BEEF-vdW gives tetragonal Rh2FeSn in I4/mmm, no. 139 a formation energy from the elements of -0.32 eV per atom. HSEsol predicts that cubic FeAl in Pm-3m, no. 221 has a mean atomic volume of 13.1 Å³ per atom. When it is measured, the volume is 12.32 Å³/atom (diffraction). vdW-DF2 gives ilmenite-type CoTiO3 a formation energy from the elements of -2.43 eV per atom. In experiments on it, the formation enthalpy is -1207 kJ/mol (298 K). AM05 predicts that CuAl2-type Mn2B has a lattice constant a of 5.005 Å and a c lattice constant of 4.059 Å. Experimentally, it has a = 5.149, c = 4.209 Å (tetragonal). RPBE gives orthorhombic Ir2S3 in Pbcn, no. 60 a theoretical energy band gap of 0.73 eV. revPBE gives tetragonal SnO a formation energy from the elements of -1.14 eV per atom. Measurements on it find a formation enthalpy of -286.2 kJ/mol, or -1.483 eV/atom (298 K). r²SCAN+D3 gives monoclinic Na2ZnGe2S6 in Cc, no. 9 a formation energy from the elements of -0.85 eV per atom. RPBE gives trigonal Mn2ZnAs2 in P-3m1, no. 164 (remark: in its own antiferromagnetic order) a magnetic moment of 0.00 μB/atom. vdW-DF2 predicts that orthorhombic Tl2Cu2SnS4 in Ibam, no. 72 (remark: it relaxed far from the starting structure) has a lattice constant a of 6.050 Å, a cell parameter along the b axis of 11.806 Å and a c lattice constant of 13.706 Å. In the lab, it shows a = 5.379, b = 11.268, c = 13.413 Å (175 K, diffraction, on the paper's own axes). vdW-DF2 predicts that monoclinic ICl in P2_1/c, no. 14 has a mean atomic volume of 37.8 Å³ per atom. As measured, it has a volume of 35.72 Å³/atom (diffraction). LDA gives Ba6Ge25 clathrate a formation energy from the elements of -0.34 eV per atom. DD-RSH-CAM with spin-orbit coupling predicts that tetragonal NaInTe2 in I4/mcm, no. 140 (structure from r2SCAN with the rVV10 vdW correction) has a theoretical smallest valence-to-conduction band separation at the same k-point of 1.75 eV. LAK predicts that Mn3B4 in Immm has a formation energy from the elements of -0.28 eV per atom. Experimentally, Mn3B4 (Immm) has a formation enthalpy of -236.4 kJ/mol (orthorhombic, 298 K). SCAN gives Ti2CS MAX phase a mean atomic volume of 12.4 Å³ per atom. In experiments on it, the volume is 12.49 Å³/atom (diffraction). B3LYP gives CePO4 in P21/c a B_0 of 109 GPa. Experimentally, CePO4 (P21/c) has a bulk modulus of 121 GPa (polycrystal). optB86b-vdW predicts that CaMn2O4 marokite has a spin contribution to the Mn magnetic moment of 3.02 Bohr magnetons. Experimentally, CaMn2O4 (Pbcm) has an ordered moment of 3.6 μB (orthorhombic, for Mn, 4.2 K). PBEsol predicts that Ca3Cr2Si3O12 garnet has a spin contribution to the Cr magnetic moment of 2.36 Bohr magnetons. revPBE predicts that rock-salt CoO in Fm-3m, no. 225 (remark: in its own antiferromagnetic order) has a magnetic moment of 0.00 μB/atom. vdW-DF2 gives rhombohedral Li2WO4 in R-3, no. 148 a theoretical energy band gap of 4.86 eV. In experiments on Li2WO4 (R-3), the optical gap is 3.5 eV (indirect allowed Tauc fit, UV-Vis Kubelka-Munk Tauc plot). r²SCAN with spin-orbit coupling predicts that alpha-SrTa2O6 (structure from r2SCAN relaxation) has a theoretical energy band gap of 3.80 eV. Measurements on it find a band gap of 4.4 eV (orthorhombic). r²SCAN+rVV10 predicts that galena (PbS) in Fm-3m, no. 225 (remark: from a repeat of the vibrations alone) has a TO(Γ) frequency of 63.3 cm^-1. Measurements on PbS (Fm-3m) find a zone-centre TO phonon of 67 cm⁻¹ (NaCl type, 77 K). PBE0, Reuss's bound, as under hydrostatic pressure predicts that 1T-VSe2 in P-3m1, no. 164 has a B_0 of 2 GPa. In the lab, it shows a bulk modulus of 46.5 GPa (1T trigonal, 300 K, high-pressure powder x-ray diffraction). HSEsol predicts that filled skutterudite CeFe4P12 has a formation energy from the elements of -0.57 eV per atom. PET-MAD, harmonic, on a structure that the potential relaxed and DFT didn't predicts that zinc-blende ZnSe in F-43m, no. 216 (remark: without LO-TO splitting) has a highest phonon wavenumber at q = 0 (without LO–TO splitting) of 208 cm^-1. Measurements on it find a highest zone-centre phonon of 205 cm⁻¹ (zinc blende, powder, 300 K, Raman scattering).